First-principles data

| Crystal | Symmetry | Case | Theory | Remark | Result | measured |
|---|---|---|---|---|---|---|
| Ga2AlAs2Sb | Cm, no. 8 | (010) surface, 4.2 Å thick film | PBEsol+D3 | - | theoretical E_g 1.5 eV | - |
| ordered W0.5Mo0.5Te2 | Pmmn, no. 59 | nanosheet, 1 monolayer | HSE06@PBE | - | electron affinity χ 3.4 eV | - |
| antifluorite Mg2Si | - | (110) surface, 11.2 Å thick film | BLYP | - | theoretical lowest direct band-gap energy E_dir 0.408 eV | bulk Mg2Si (Fm-3m): smallest direct gap = 2.17 eV (roughly, at 77 K, by reflectivity) |
| CoNiCu2 | Pmmm, no. 47 | - | DFT (PBEsol) | - | mean density of states in a window of roughly ±0.2 eV centred on E_F 1.198 states/eV per atom; mean carrier speed at the Fermi energy 2.432 10⁵ m/s; spin polarization around the Fermi energy -67.14 %; Hill shear modulus 71.37 GPa; modulus of elasticity (Hill average) 190.8 GPa; highest spin magnetic moment among all atomic sites 1.618 μB | - |
| LaScNb2O8 | I-4, no. 82 | neutral interstitial Cu atom (Cu_{i}), 24-atom supercell, elemental reference states | SevenNet-0+D3(BJ) (machine-learned potential) | - | formation energy E_f 3.5 eV | - |
| TaSTe | R3m | sheet, 5 layers | DFT (LDA) | - | cleavage energy E_cl 0.3 J/m² | - |
| ScGeBiTe4 | R3m, no. 160 | nanosheet, 1 monolayer | r2SCAN+rVV10 | doubtful | ionization energy 4.8 eV | - |
| FeB-type TiSi | Pnma | (010) surface, 3.6 Å film | DFT (PBEsol) | - | workfunction 4.3 eV | - |
| 4H-Ag | P63/mmc | (0001) surface, 4.8 Å film | DFT (PBEsol) | doubtful: the k-mesh, or the interpolation on it, may be too coarse | workfunction 4.6 eV | Ag (Fm-3m): work function = 4.7 eV (photoelectric) |
| Ba2TiRuO6 | P4/mmm, no. 123 | - | DFT (LDA) | - | bulk modulus 204 GPa | - |
| CaLa3In4 | I4mm, no. 107 | - | DFT (PBEsol) | - | heat of formation -0.5 eV/atom | - |
| TiGe2O6 | C2, no. 5 | (001) surface, 5.8 Å thick film | DFT (PBE) | - | electron affinity χ 4.6 eV | - |
| Mg3FeSi2O8 | Pmc21, no. 26 | - | SevenNet-0 (machine-learned potential) | - | V/N 11 Å³ per atom | - |
| RuRhAgAl | F-43m, no. 216 | neutral Al antisite on the Ru site (AlRu), 32-atom supercell, elemental reference states | MACE-MPA-0 (machine-learned potential) | - | formation energy E_f -1.5 eV | - |
| wurtzite SnC | - | (10-10) surface, 15.4 Å slab, dangling bonds saturated with H | hybrid DFT (HSE06) | - | electron affinity χ 2.5 eV | - |
| In4AsPO10 | P1, no. 1 | neutral O monovacancy (VO) (site 6 of 10), supercell size: 32 atoms | DFT (PBE) | - | average displacement of first-nearest-neighbor atoms away from the defect site -0.126 angstrom; largest displacement of a host atom 0.478 angstrom | - |